NbTaC2 (P-6m2, hexagonal) was studied in LAK, where its density of states within about 0.2 eV of the Fermi level equals 0.413 states/eV per atom and its mean Fermi velocity equals 6.409 10⁵ m/s.
Within optB88-vdW, Nb2BiTaLi4O12 (R3, rhombohedral) (+3% uniaxial strain along [0001]) is found to have an electron effective mass of 2.38 m_e.
MnPtO2 (P4/mmm, tetragonal) was studied in GGA-PBE, where its calculated band gap equals 0.00 eV.
matlockite-type CaFCl (at 10 GPa) was studied in HSE06@PBE, where its calculated smallest direct gap equals 7.045 eV.
Within GGA-PBEsol, Pd2Co2SiGe (P3m1, trigonal) (-1.5% uniaxial strain along [0001]) is found to have a density of states within about 0.2 eV of the Fermi level of 0.669 states/eV per atom, an energy relative to the unstrained cell of 0.939 meV/atom and a uniaxial stress, positive in tension of -1.437 GPa.
When GeZrO4 (I41/a) is measured, the highest zone-centre phonon is 802 cm⁻¹ (powder, Raman spectroscopy). GeZrO4 (Pmn21, orthorhombic) was studied in SevenNet-l3i5 (machine-learned potential) (remark: without LO-TO splitting), where its highest zone-center phonon equals 751 cm-1.
In2PAs (F-43m, cubic) (-0.8% biaxial strain in the (001) plane) was studied in DFT-LDA, where its calculated band gap equals 0.00 eV.
Experimentally, LaSe (Fm-3m) has a volume of 27.65 Å³/atom (diffraction). rock-salt lanthanum monoselenide was studied in GGA-PBEsol, where its volume equals 27.3 Å³/atom.